Computed values

HSE06+D3 run on monoclinic C₄O₂Se₄ (space group #14), at 3 GPa finished: calculated direct band gap = 3.387 eV
r²SCAN run on GaAlSTeSe (space group P1), -1% biaxial strain in the (100) plane finished: calculated direct band gap = 2.369 eV
B3LYP run on LaFCl2 (space group R3m), +1.5% uniaxial strain along [1-100], other dimensions held finished: calculated direct band gap = 6.460 eV
HSE run on monoclinic Sc₂Sb₂Se₃Te₃ (space group #6) (remark: doubtful: the cells may differ in a second way, such as a distortion that only some of them made, so their differences needn't come from the stated change) finished: calculated direct band gap = 0.877 eV
r2SCANh run on C10H6S2 (space group P-1), at 1 GPa finished: calculated direct band gap = 3.211 eV
r2SCANh run on monoclinic AgZnGaS₃ (space group #8), +2% (001) biaxial strain finished: calculated direct band gap = 1.812 eV
HSE run on monoclinic ordered In₀.₆Al₀.₄N (space group #12) finished: calculated direct band gap = 2.816 eV; vs experimental value: In0.6Al0.4N (alloy, P63mc): optical gap 2.3 eV (film, 298 K, apparent gap, high residual carrier concentration, optical transmittance)
LAK run on tetragonal ordered Sr₀.₅Ca₀.₅Te₂ (space group #125), ε_[110] = +1.6%, uniaxial finished: calculated direct band gap = 1.569 eV
GW (G₀W₀@PBEsol) run on triclinic C₁₄H₆Br₂O₂ (space group #2) finished: calculated direct band gap = 3.005 eV
HSE run on C5FeSe5 (space group C2/c), +1% biaxial strain in the (100) plane finished: calculated direct band gap = 2.396 eV, hole conductivity effective mass (directional harmonic mean) = 1.091 m0
GGA-PBEsol run on tetragonal caesium perrhenate (space group #141) finished: calculated direct band gap = 4.381 eV
GGA-PBEsol run on orthorhombic Ba₂BiTaO₆ (space group #25) finished: calculated direct band gap = 2.269 eV; vs experimental value: Ba2BiTaO6 (R-3): band gap 3.2 eV (film, 40 nm, optical absorption)
PBE0-1/3 run on BaPd2S4 (space group P21/m) finished: calculated direct band gap = 3.311 eV
M11 run on Cd5Mg3S7Te (space group Cm) finished: calculated direct band gap = 6.952 eV, median of the optical transition energies = 11.83 eV
HSE run on rhombohedral Ga₄Al₃N₇ (space group #160) finished: calculated direct band gap = 3.607 eV, hole conductivity effective mass (directional harmonic mean) = 0.724 m0
GW (G₀W₀@HSE06) run on Na2HgGeS4 (space group I-42m) finished: calculated direct band gap = 3.301 eV